At the PW91 level, LaLuF6 in P2/m, No. 10 shows an energy of formation of -4.0 eV/atom.
According to GGA-PBE, zinc-blende BeS in F-43m (-3% uniaxial strain along [001]) (remark: without LO-TO splitting) has a top optical phonon of 567 cm-1.
At the DFT-LDA level, TiMo2ReS8 in P3m1 (+3% biaxial strain in the (0001) plane) shows a largest spin moment on one atom of 0.000 μB.
At the GGA-PBEsol level, Cu3PSb in Pmm2, No. 25 shows a density of 6.885 g/cm³, a mean distance to the nearest neighbour of 2.375 Å, a lattice constant a of 3.122 Å, a lattice constant b of 3.894 Å, a lattice constant c of 6.812 Å and a mean distance from the Sb site to its 6 nearest neighbours of 2.652 Å.
At the CHGNet 0.3.0 (machine-learned potential) level, CuO in P42/mmc, No. 131 (under uniaxial strain of -1.2% in the [001] direction) shows an energy relative to the unstrained cell of 0.931 meV/atom and a uniaxial stress, positive in tension of -2.112 GPa.
According to GLLB-SC, Cd2Zn2S3Se in P3m1, No. 156 has a calculated band gap of 2.3 eV.
According to GGA-PBE, TaBiV2O10 in Pm, No. 6 (at 4 gigapascals) has a longest distance from Bi to its first shell of neighbours of 2.299 Å and a change in volume of -3.224 %.
According to GGA-PBEsol, ZnSnPAs in I212121, No. 24 has a hole mass (harmonic mean over directions) of 0.068 m_e.
At the rev-vdW-DF2 level, SnPb3Se3Te in Pm, No. 6 shows a density of 7.533 g/cm³, a mean distance to the nearest neighbour of 3.027 Å, a lattice constant a of 4.448 Å, a lattice constant b of 4.402 Å, a lattice constant c of 12.44 Å and a β of the conventional cell of 90.29 °.
At the PET-OMat-S (machine-learned potential) level, Sn2LiAg3H4 in C2 shows a volume of 15 Å³/atom.
According to DFT-LDA, YScIn2N4 in Fmmm, No. 69 (remark: doubtful: it includes the strain energy of another functional's geometry) has an energy relative to the Pmm2 order with 46% unlike pairs of 11.07 meV/atom.
According to PET-OMat-S (machine-learned potential), La2CoO4 in I4/mmm, No. 139 has an elastic constant C44 of 54.94 GPa, a Poisson's ratio (Hill average) of 0.262, a longitudinal speed of sound in a polycrystal of 5.073 km/s, a transverse speed of sound in a polycrystal of 2.882 km/s and an elastic Debye temperature of 398.9 K.
At the GGA-PBEsol level, AlBiFe2O6 in R3 (-1.5% uniaxial strain along [0001]) shows a mean transverse strain of 0.393 %.
According to RPBE, In2GaAl3N6 in P31m, No. 157 (+2.4% [0001] uniaxial strain, lateral dimensions fixed) has a mean electron mass of 0.17 m_e.
At the SCAN level, B2 FeCo in Pm-3m shows a volume of 11 Å³/atom. When it is measured, the volume is 11.66 Å³/atom (diffraction).
At the AM05 level, Cd2HgF6 in P-3m1, No. 164 shows a calculated band gap of 1.9 eV.
At the PET-OMAD-S+D3(BJ) (machine-learned potential) level, BiInSe2Te in R3m, No. 160 shows an elastic constant C44 of 17.58 GPa and a Poisson's ratio (Hill average) of 0.345.
According to SevenNet-0 (machine-learned potential), LaFeGe in P-62m, No. 189 has a volume of 21 Å³/atom.
According to GGA-PBE, fcc Ca has a density of states within about 0.2 eV of the Fermi level of 1.309 states/eV per atom, a mean Fermi velocity of 3.905 10⁵ m/s, a Drude plasma energy (mean over directions) of 4.284 eV and a resistivity times mean free path, ρλ (mean over directions) of 12.14 10⁻¹⁶ Ω m².
According to PBE0, YSc2N3 in C2/m, No. 12 (+1% (001) biaxial strain) has a calculated band gap of 1.6 eV.
At the GGA-PBEsol level, Li5NCl2 in R-3m (+0.75% uniaxial strain along [1-100]) shows a volume of 13 Å³/atom.
According to DFT-LDA, Sr2AsF in P4/mmm, No. 123 (biaxially strained by -3% in the (001) plane, cell otherwise fixed) (remark: without LO-TO splitting) has a top optical phonon of 326 cm-1.
At the GGA-PBEsol level, BaSrTi2O6 in Pm, No. 6 (+2.25% [010] uniaxial strain, lateral dimensions fixed) (remark: doubtful: the cells may differ in a second way, such as a distortion that only some of them made, so their differences needn't come from the stated change) shows a mean electron mass of 0.61 m_e.
According to PBE+D3(BJ), 3R-MoS2 (+0.5% (0001) biaxial strain) has a mean electron mass of 0.64 m_e. As measured, MoS2 (P63/mmc) has an electron mass of 0.85 m_e (approximate, electron-doped surface layer, density of order 1e13 cm-2, ARPES).
According to GGA-PBE, Ta3Fe2Rh in Cmmm, No. 65 has a calculated gap between filled and empty bands at the mesh's k-points, which can be wider than the band gap (0 if under 0.1 eV) of 0.00 eV.
According to B3LYP, CaTiMoO6 in P312, No. 149 (under uniaxial strain of +2% in the [0001] direction) has a calculated band gap of 4.4 eV.
At the GGA-PBE level, HfSiC2 in Pm, No. 6 (remark: doubtful: the gap is so narrow that the bands may be inverted) shows a hole mass (harmonic mean over directions) of 2.269 m_e.
At the GGA-PBE level, Al2AsSb in P3m1, No. 156 (under uniaxial strain of +4.5% in the [1-100] direction) shows an energy relative to the unstrained cell of 13.99 meV/atom and a uniaxial stress, positive in tension of 3.676 GPa.
According to HSE, a 2D slab of BiInSe3 (+1.5% in-plane biaxial strain) (remark: doubtful) has an ionization energy of 6.3 eV.
At the HSE06@PBE level, a sheet of MgBi2Se4 shows an ionization energy of 5.4 eV.
According to LDA+U, MgZnO2 in P4/mmm (-3% biaxial strain in the (001) plane) has a calculated smallest direct gap of 3.442 eV. Experimentally, MgZnO2 (alloy, P63mc) has a band gap of 4.5 eV (film).
At the PBE+D4 level, AgCuCl2 in P3m1, No. 156 (at 6 gigapascals) (remark: without LO-TO splitting) shows a top optical phonon of 339 cm-1.